We ran PET-MAD-S 1.6 (machine-learned potential) on Pb$_2$SSe [Fd$\bar{3}$m] and found that its ΔE$_f$ is -0.7 eV/atom.
We ran PET-MAD-S 1.6 (machine-learned potential) on SiGe [P3m1] and found that its polycrystalline shear modulus in the Voigt-Reuss-Hill approximation is 49.80 GPa, its E$_{VRH}$ is 123.0 GPa, its C$_{11}$ is 149.5 GPa, its C$_{12}$ is 50.69 GPa, its C$_{13}$ is 30.00 GPa and its C$_{33}$ is 177.7 GPa.
When AlHf$_2$KO$_6$ [P4/mmm] is calculated with r²SCAN (remark: doubtful), the m$_h$* (harmonic average over directions) is 1.911 m₀.
When Ag$_2$Au$_3$Pd$_4$Sn$_3$ [P$\bar{3}$m1] (+2.4% biaxial strain in the (11-20) plane, other dimensions held) is calculated with GGA-PBEsol, the density of states N(E) averaged over approximately E$_F$ ± 0.4 eV is 0.413 states/eV per atom, the strain energy is 15.51 meV per atom and the mean in-plane stress (negative in compression) is 5.723 GPa.
When an isolated sheet of O$_3$Tl$_4$ is calculated with DFT-LDA, the valence band maximum below the vacuum level is 4.8 eV.
When Ti3NbO8 [P2/m] is calculated with GGA-PBE, the d$_{min}$(O–first shell) is 1.947 Å and the largest O–ligand distance in the first coordination shell is 2.043 Å.
When C$_3$Hf$_2$NZr$_2$ [R3m] is calculated with PET-MAD-S 1.6 (machine-learned potential), the atomic volume is 13 Å^3/atom.
We ran GGA-PBE on spinel CdIn2O4 [Fd-3m] (-1% biaxial strain in the (110) plane) and found that its atomic volume is 14 Å^3/atom. In experiments on unstrained CdIn2O4 (Fd-3m), the volume is 13.75 Å³/atom (diffraction).
When BC$_2$N [P222$_1$] (+2% uniaxial strain along [001]) is calculated with GGA-PBEsol, the atomic volume is 6 Å^3/atom.
When an isolated sheet of InS is calculated with PBE0@PBE, the electron affinity (EA) is 3.8 eV.
We ran HSE on Ba$_2$O$_6$TiZr [P4/mmm] (on the lattice of Ba2HfZrO6) and found that its calculated E$_g$ is 3.1 eV. When unstrained Ba2O6TiZr (alloy, Pm-3m) is measured, the band gap is 3.3 eV (diffuse reflectance).
We ran r2SCAN+rVV10 on V2Mo2SSe7 [P3m1] and found that its density of states N(E) averaged over approximately E$_F$ ± 0.4 eV is 0.179 states/eV per atom, its spin polarization near E$_F$ is -10.56 % and its largest atomic spin magnetic moment is 1.105 Bohr magnetons.
We ran DFT-LDA on InO$_6$Sc$_3$ [Cm] and found that its m$_h$* (harmonic average over directions) is 3.299 m₀.
We ran r2SCAN+rVV10 on Cd$_3$MnTe$_4$ [Pmm2] (+3% biaxial strain in the (001) plane) and found that its magnetization M is 0.0 μB/atom.
We ran PBE+D3(BJ) on BiGaPAs [Pmm2] and found that its atomic volume is 28 Å^3/atom.
We ran r²SCAN on AgIr [Cmmm] (on the lattice of IrCu) and found that its calculated E$_g$ is 0.0 eV.